{"formula": "potassium mercury selenide K2HgSe", "sg": "Fm-3m, #225", "xc": "M06-SX", "computed minimum direct band gap [eV]": 2.486}
{"formula": "sodium bismuth tantalum oxide NaBi2TaO6", "sg": "R3, #146", "case": "(10-10)-plane biaxial strain: +3%", "xc": "AM05", "computed minimum direct band gap [eV]": 3.044}
{"formula": "beryllium copper indium telluride Be2CuInTe4", "sg": "I-42m, #121", "case": "constrained to the Be2CuGaTe4 lattice", "xc": "HSE06 hybrid DFT", "computed minimum direct band gap [eV]": 2.172}
{"formula": "MgCd4SeTe4", "sg": "Imm2, #44", "xc": "AM05", "computed minimum direct band gap [eV]": 0.963}
{"formula": "GaAl3N4", "sg": "Amm2", "case": "+2% uniaxial strain along [100], other dimensions held", "xc": "evGW0@PBEsol", "computed minimum direct band gap [eV]": 4.692, "measured": "Al0.75Ga0.25N (alloy, wurtzite, P63mc): band gap 5.25 eV (film, 300 K, deep-UV photoluminescence)"}
{"formula": "CdZn5S3Se3", "sg": "P3m1, #156", "xc": "r2SCANh", "computed minimum direct band gap [eV]": 2.361}
{"formula": "rock salt CaTe", "case": "(110) biaxial strain, ε∥ = +4.5%, ε⊥ = 0", "xc": "PBE0", "computed minimum direct band gap [eV]": 3.726}
{"formula": "magnesium cadmium zinc oxide Mg3CdZn2O6", "sg": "P3m1, #156", "xc": "sX-LDA", "computed minimum direct band gap [eV]": 1.935}
{"formula": "intermetallic KRbMg2Bi2", "sg": "P4mm, #99", "xc": "evGW0@r2SCAN", "computed minimum direct band gap [eV]": 1.260}
{"formula": "SBr", "sg": "Aea2, #41", "case": "at p = 4 GPa", "xc": "rVV10", "computed minimum direct band gap [eV]": 1.526}
{"formula": "CdZn4Te5", "sg": "R3m", "xc": "HISS", "computed minimum direct band gap [eV]": 2.260, "directionally averaged hole effective mass (harmonic mean) [m_e]": 0.315}
{"formula": "lithium cadmium lead oxide Li2CdPbO4", "sg": "I-42m, #121", "xc": "CAM-B3LYP+SOC", "computed minimum direct band gap [eV]": 4.924}